Computed values

| Compound | Space group | System | experiment | Theory | Remark | Result |
|---|---|---|---|---|---|---|
| pyrite-type magnesium peroxide | - | (001) biaxial strain, ε = -0.5% | - | MS-PBEl | - | volume 9.7 Å³ per atom |
| Hf2ZrTeS4Se | Cm | - | - | r²SCAN+D3(BJ) | - | volume 24.8 Å³ per atom |
| In2SSe2 | Imm2 | - | - | r2SCAN | doubtful: two programs disagree under PBEsol | density 4.806 g/cm³; lattice constant c 5.777 Å |
| Ca2SnS4 | Pbam | - | - | r2SCAN | - | energy of formation -1.62 eV per atom |
| CaZr2Ni2 | I4/mmm | - | - | LDA | - | density of states within about 0.2 eV of the Fermi level 0.570 states/eV per atom |
| Hf2N2S | Immm | uniaxially strained by -2.4% along [010] | - | sX-LDA | - | theoretical band gap 2.76 eV |
| thortveitite-type indium disilicate | - | uniaxially strained by -0.8% along [010] | unstrained In2Si2O7 (C2/m): volume 11.89 Å³/atom (300 K, diffraction) | PET-OMAD-S (machine-learned potential) | - | volume 12.0 Å³ per atom |
| gadolinium pyrosilicate (Gd2Si2O7) | C2/m | - | - | DD-r²SCANH | - | theoretical band gap 7.72 eV |
| RuPtNiSi3 | R3m | - | - | SG4 | - | volume 14.4 Å³ per atom |
| Sc3Sn | P63/mmc | lattice fixed to that of Ti3Sn | - | r2SCAN | - | density of states within about 0.2 eV of the Fermi level 1.485 states/eV per atom |
| Ag3SO4F | P-43m | - | - | PBEsol+D3(BJ) | - | volume 13.1 Å³ per atom |
| VWSe3Te | P3m1 | - | - | rVV10 | - | volume 22.5 Å³ per atom |
| H5NI2 | Imm2 | - | - | LDA | doubtful | hole mass (harmonic mean over directions) 0.957 m_e |
| Ga3BP4 | Pmm2 | - | - | PBEsol | - | lowest optical phonon at the zone centre (negative if imaginary) 92.72 cm⁻¹ |
| t-hafnium oxide | - | - | HfO2 (phase not stated): static permittivity 25 (298 K) | r2SCAN | - | static permittivity 120.9 |
| Hf5Sc3In | Fmm2 | - | - | LDA | doubtful: it includes the strain energy of another functional's geometry | energy of mixing from Sc8In and Hf8In in the I4/mmm structure 27.10 meV/atom |
| K3Au2Br | P4/mmm | - | - | r2SCAN | - | volume 30.9 Å³ per atom |
| YTlSe2 | P63/mmc | (0001) biaxial strain, ε = +1% | - | WC | - | theoretical smallest direct gap 1.887 eV |
| wolframite nickel tungstate | - | (001) biaxial strain, ε = -1% | unstrained NiWO4 (P2/c): volume 10.65 Å³/atom (diffraction) | PBEsol | not the ground state | volume 10.3 Å³ per atom |
| CsZnI3 | Cmc21 | at a pressure of 6 GPa | - | r2SCAN | without LO-TO splitting | top optical phonon 222 cm⁻¹ |
| InAl2P3 | P3m1 | at a pressure of 2 GPa | - | PET-OMAD-S (machine-learned potential) | - | volume 21.5 Å³ per atom |
| Na2Pd3O4 | Immm | - | - | HSE06 | - | volume 12.2 Å³ per atom |
| stannite Cu2ZnSiTe4 | I-42m | (100) biaxial strain, ε = -1.2% | - | r2SCAN | - | lowest optical phonon at the zone centre (negative if imaginary) 55.51 cm⁻¹ |
| ordered RbMg0.5Zn0.5F3 | Fm-3m | - | - | PBEsol | - | lowest optical phonon at the zone centre (negative if imaginary) 106.5 cm⁻¹; mean electronic relative permittivity 2.354; mean lattice thermal conductivity at 300 K 3.303 W/(m K); mean lattice thermal conductivity at 300 K with a single isotope of each element 3.323 W/(m K); long-wavelength refractive index (mean over directions) 1.534; birefringence (extraordinary less ordinary index) 0.000 |
| Ca2IrB | R3m | - | - | SevenNet-l3i5 (machine-learned potential) | without LO-TO splitting | top optical phonon 499 cm⁻¹ |
| ordered NaSn0.5Ge0.5Cl3 | R3 | - | - | r2SCAN | - | volume 30.2 Å³ per atom |
| defect stannite zinc gallium selenide | - | - | band gap 2.32 eV (defective stannite, single crystal, 298 K, optical absorption) | LC-ωPBE | - | theoretical band gap 6.62 eV |
| SrAgZn | P4/nmm | - | - | LDA | - | density of states within about 0.2 eV of the Fermi level 0.562 states/eV per atom |
| ordered Ga0.25Al0.75N | P-4m2 | (100) biaxial strain, ε = +2% | - | PBEsol | without LO-TO splitting | top optical phonon 789 cm⁻¹ |
| ordered TiS1.25Te0.75 | P3m1 | uniaxially strained by -1.2% along [11-20] | - | r²SCAN+D3(BJ) | without LO-TO splitting | top optical phonon 377 cm⁻¹ |
| monoclinic Ba2BiTaO6 | - | [001] axis strained by +2%, remaining dimensions unchanged | Ba2BiTaO6 (R-3): band gap 3.2 eV (film, 40 nm, optical absorption) | optB86b-vdW | - | theoretical band gap 2.47 eV |
| SrSnTe2 | R-3m | - | - | HSE06 | - | theoretical band gap 1.68 eV |